- Zn$_4$SSe$_2$Te (space group Cm): SevenNet-0 (machine-learned potential) volume 24.2 Å^3/atom
- Ag$_5$Sn (space group C2): DFT (PBEsol) electron-phonon resistivity at 300 K 9.1 micro-ohm cm
- Mn$_2$Ga$_2$S$_5$ (space group P-3m1): rVV10 (remark: not the ground state) min. optical phonon freq. at Γ (imag. as negative) 35.55 cm⁻¹
- SiGe (space group Pmma), +4.5% biaxial strain in the (010) plane: GFN1-xTB (tight binding) strain energy per atom 39.00 meV/atom, mean in-plane stress (negative in compression) 5.527 GPa
- TaCu$_2$ (space group I4/mmm): r2SCAN meta-GGA unit-cell parameter a 2.775 angstrom, unit-cell edge length c 10.67 angstrom, theoretical density 12.46 g/cc, mean nearest-neighbour (NN) spacing 2.569 angstrom
- KAgGa$_2$S$_4$ (space group I-42m): r2SCAN meta-GGA unit-cell parameter a 5.310 angstrom, unit-cell edge length c 13.51 angstrom, theoretical density 3.615 g/cc, mean nearest-neighbour (NN) spacing 2.424 angstrom, mean nearest-neighbour (NN) distance of gallium for a coordination number of 4 2.305 angstrom
- Ag$_4$Pd$_2$GaAl (space group P-6m2): DFT (PBEsol) enthalpy of formation -0.21 eV/atom
- CdInAlTe4 (space group I-4): PET-MAD-S 1.6 (machine-learned potential) modulus of rigidity (Hill average) 14.84 GPa, modulus of elasticity (Hill average) 37.50 GPa, elastic modulus C$_{11}$ 39.05 GPa, elastic modulus C$_{12}$ 15.27 GPa, elastic modulus C$_{13}$ 22.81 GPa, elastic modulus C$_{33}$ 38.78 GPa
- WAl (space group Cmcm): RPA@r2SCAN (remark: doubtful: it includes the strain energy of another functional's geometry) enthalpy of formation 0.09 eV/atom
- Ca$_3$CdO$_4$ (space group Pmmm): r2SCAN meta-GGA volume 13.5 Å^3/atom
- TiVInC (space group P-3m1): r2SCAN+D3(BJ) volume 13.9 Å^3/atom
- ScAlN$_2$ (space group R3m), (11-20) biaxial strain, ε = -3%: r2SCAN meta-GGA volume 12.0 Å^3/atom
- Sn2Ge2Se3Te (space group Pm): DD-RSH-CAM theoretical E$_g$ (direct) 0.940 eV
- TaNbTiN$_3$ (space group Amm2): PET-OMAD-S (machine-learned potential) modulus of rigidity (Hill average) 189.5 GPa, modulus of elasticity (Hill average) 465.6 GPa, Poisson's ratio ν$_H$ in the Hill approximation 0.229, longitudinal sound speed in the polycrystalline material 7.414 km/s, polycrystalline transverse sound velocity 4.397 km/s, Debye temperature from elastic constants 666.9 K [experiment: TaNbTiN3 (alloy, Fm-3m): Debye temperature = 673 K (calorimetric, T^3 term of low-temperature heat capacity)]
- Li$_2$CdI$_4$ (space group P-42m), (001) biaxial strain, ε = -1.2%: r2SCAN meta-GGA unit-cell parameter a 6.372 angstrom, unit-cell edge length c 6.358 angstrom, theoretical density 4.077 g/cc, mean nearest-neighbour (NN) spacing 2.776 angstrom, minimum first-shell distance around I 2.769 angstrom, longest I–neighbour distance in the first coordination sphere 2.818 angstrom
- V$_4$Fe$_3$W (space group Im-3m): DFT (PBEsol) volume 12.2 Å^3/atom
- Cs2NiPdCoS4 (space group C2/m): LDA+U (remark: doubtful: it includes the strain energy of another functional's geometry) excess enthalpy over a mechanical mixture of Fmmm Cs$_2$Pd$_2$CoS$_4$ and Fmmm Cs$_2$Ni$_2$CoS$_4$ 32.69 meV/atom
- CdHg$_3$Tl$_4$Cl$_4$ (space group I-42m): r2SCAN meta-GGA volume 29.8 Å^3/atom
- YZrPb (space group P4/nmm): SevenNet-0 (machine-learned potential) (remark: without LO-TO splitting) top zone-centre optical mode 128 cm⁻¹
- Mg5Se2STe2 (space group Cm): revTPSS average electron effective mass 0.21 m0
- barium aluminum tantalate (space group P4/mmm): DFT (PBEsol) bulk modulus B 173 GPa
- Rb2PdOSe (space group Imm2): r2SCAN meta-GGA hole eff. mass (directional harmonic avg.) 1.451 m0
- CsKPt$_3$Se$_4$ (space group Fmm2): r2SCAN meta-GGA volume 28.7 Å^3/atom
- InAl$_4$N$_5$ (space group R-3m), (0001) biaxial strain, ε = +1.6%: r2SCAN meta-GGA unit-cell parameter a 2.989 angstrom, unit-cell edge length c 36.27 angstrom, theoretical density 5.198 g/cc, mean nearest-neighbour (NN) spacing 2.085 angstrom, minimum first-shell distance around In 2.265 angstrom, longest In–neighbour distance in the first coordination sphere 2.265 angstrom
- Cs$_2$MoO$_2$S$_2$ (space group C2/c), (001) biaxial strain, ε = -2.4%: r2SCAN meta-GGA unit-cell parameter a 11.69 angstrom, unit cell dimension b 7.547 angstrom, unit-cell edge length c 10.12 angstrom, theoretical density 3.856 g/cc, mean nearest-neighbour (NN) spacing 2.254 angstrom, minimum first-shell distance around Cs 3.048 angstrom
- Y2RuCoZn (space group Imm2): r2SCAN meta-GGA theoretical density 7.068 g/cc, mean nearest-neighbour (NN) spacing 2.577 angstrom, unit-cell parameter a 4.186 angstrom, unit cell dimension b 8.227 angstrom, unit-cell edge length c 5.501 angstrom, ⟨d⟩ from the Co site to its 10 NNs 2.821 angstrom
- GaIn$_4$P$_2$As$_3$ (space group Imm2): PET-MAD-S 1.6 (machine-learned potential) volume 26.2 Å^3/atom
- TaRuN$_2$ (space group P321): DFT (PBEsol) min. optical phonon freq. at Γ (imag. as negative) -170.7 cm⁻¹
- InHf2Ti (space group P4/mmm): PET-MAD-S 1.6 (machine-learned potential) volume 20.7 Å^3/atom
- BaLu$_2$O$_3$ (space group P-3m1): DFT (PBEsol) (remark: without LO-TO splitting) top zone-centre optical mode 403 cm⁻¹
- Ta$_2$V$_2$W$_3$ (space group R-3m): vdW-DF3-opt2 enthalpy of formation -0.06 eV/atom
- L12 Ni$_3$Sn (space group Pm-3m): mBEEF electronic DOS in a window of about ±0.2 eV centered on the Fermi energy 0.659 states/eV per atom, average v$_F$ 1.498 10⁵ m/s